Calculated properties

1. Cu$_{2}$Co$_{3}$Ni$_{3}$ (R$\bar{3}$m), under 20 GPa pressure: PBE volume 10.3 Å3/atom
2. CsMnF$_{5}$ (Pmc2$_{1}$): PBE+U volume 18.4 Å3/atom
3. KMnSb (P4/nmm): PET-OMat-S (machine-learned potential) volume 30.9 Å3/atom [measured: volume = 29.00 Å³/atom (diffraction)]
4. PtCo5Si3 (Amm2): PET-OMat-S (machine-learned potential) volume 12.0 Å3/atom